Simulation summary

At the r²SCAN+rVV10 level, a (13-1) slab of monoclinic Bi3 Ca6 O1 [Cc, no. 9] shows a surface formation energy of 0.59 J m-2.

At the hybrid DFT (HSE06) level, olivine-type Mn2SiS4 shows a calculated Eg^dir of 2.53 eV.

According to HSEsol, rhombohedral Br1 Sb2 Te1 [R-3m, no. 166] has a calculated Eg^dir of 0.28 eV, a calculated band-gap energy (incl. SOC) of 0.00 eV, a density of 5.67 g/cm³ and an energy above the convex hull of competing phases of 33 meV/atom.

According to DFT (r2SCAN), BaMg5Au2 [Immm] has a density of 5.46 g/cm³, an energy above the convex hull of competing phases of 3 meV/atom, an energy of cohesion of 2.64 eV per atom and a D(EF) of 0.57 per eV per atom.

According to DFT (r2SCAN), rhombohedral Si1 Te1 Y2 [R-3m, no. 166] has a shear modulus G of 42 GPa and a Young's modulus (Y) of 102 GPa.

According to DFT (r2SCAN), monoclinic Cr2 K2 Mn1 S6 [Cm, no. 8] (temperature: 300) has a Γ_4ph/Γ_total of heat-carrying phonons at 300 K (r2SCAN, BTE) of 8.0 % and a r2SCAN BTE mean free path Λ50 at 50% thermal conductivity accumulation at 300 K of 15.3 nm.

According to r²SCAN+rVV10, orthorhombic Bi2 Mo1 O6 [Pca21, no. 29] has a calculated Eg^dir of 2.34 eV.

According to hybrid DFT (HSE06), M'-type yttrium tantalate has a κL along a at 300 K (HSE06, BTE) of 6.33 W/(m K), a lattice contribution to the thermal conductivity along b at 300 K (Boltzmann transport, HSE06 hybrid functional) of 3.88 W/(m K), a component of the lattice thermal conductivity tensor along c at 300 K (DFT-HSE06, BTE) of 6.93 W/(m K), a phonon mean free path at which the normalized cumulative κL reaches 0.5 (BTE with HSE06, T = 300 K) of 16.8 nm, a mean phonon thermal conductivity κph at 300 K for isotopically pure material (Boltzmann transport, HSE06) of 5.73 W/(m K) and a four-phonon scattering fraction for heat-carrying phonons at 300 K (BTE, HSE06) of 5.0 %.

According to r²SCAN+rVV10, orthorhombic Al1 In1 N2 [Pna21, no. 33] has a density of 5.57 g/cm³, an energy above the convex hull of competing phases of 10 meV/atom and an energy of cohesion of 4.90 eV per atom.

According to phonons at Γ and the response to a field (r²SCAN), cubic boron arsenide has a static dielectric constant εs (AMSET input) of 9.4 and an effective polar optical phonon energy of 87 meV.

At the r²SCAN+U level, monoclinic B1 F5 Mn1 [C2/c, no. 15] shows an enthalpy of formation of -3.03 eV per atom.

According to DFT (r2SCAN), the (011) surface of β-Cu2V2O7 [C2/c] has an ionization potential of 7.70 eV.

At the DFT (r2SCAN) level, a (11-3) slab of double perovskite La2ZnRhO6 shows a vacuum work function of 4.93 eV.

At the DFT (r2SCAN) level, calcite-type FeBO3 [R-3c] shows an enthalpy of formation of -2.12 eV per atom.

According to DFT (r2SCAN), tetragonal O1 Sn2 Zr6 [P4/mnc, no. 128] has a compression modulus of 123 GPa.

At the r²SCAN+U level, a (010) slab of β′-molybdenum trioxide shows a surface formation energy of 0.30 J m-2.

According to DFT (r2SCAN), monoclinic Ca2 In1 N4 P1 [P21, no. 4] has a calculated energy band gap of 2.16 eV.

According to DFT (r2SCAN), the (221) surface of SmRh [Pm-3m] has a vacuum work function of 2.99 eV.

According to DFT (r2SCAN), orthorhombic Ag2 O2 Pd1 [Immm, no. 71] has a mean atomic volume of 13.6 A^3/atom. In the lab, it shows a volume of 13.56 Å³/atom (diffraction).

At the r²SCAN+DMFT at 600 K with a fixed double counting level, tau-MnAl [P4/mmm] shows a resistivity change with the assumed scattering rate scaled by 0.1 of 7 %, a paramagnetic-state power factor at 600 K from dynamical mean-field theory of 0.0 μW/(cm K²) and an electronic thermal conductivity at 600 K from DMFT of 9.59 W/(m K).

At the r²SCAN+rVV10 level, a (22-1) slab of monoclinic Al1 Cl2 I1 [C2/m, no. 12] shows a surface formation energy of 0.09 J m-2.

According to Boltzmann equation in the hybrid HSE06, wurtzite-derived zinc titanium nitride has a relative weight of the Wigner coherence term in κ_lat at 300 K (BTE with the HSE06 hybrid functional) of 0.92 %, a HSE06 anisotropy ratio (max/min) of the lattice thermal conductivity at 300 K of 1.03, a HSE06 lattice thermal conductivity along the least conductive direction at 300 K of 24.63 W/(m K), an average frequency-normalised phonon broadening at 300 K at the HSE06 level of 1.2 % and a direction-averaged lattice thermal conductivity κ_lat at 300 K from the HSE06 phonon BTE of 24.95 W/(m K).

According to Boltzmann equation in r²SCAN+rVV10, monoclinic As1 Se2 [C2, no. 5] (remark: relaxed again to a volume 8% smaller than its try's) has a mean ratio of phonon line width to phonon frequency at 300 K (DFT-BTE, r2SCAN) of 2.27 %.

At the r²SCAN+rVV10 level, monoclinic Na1 P2 S6 Sb1 [P21, no. 4] shows a mean atomic volume of 22.7 A^3/atom.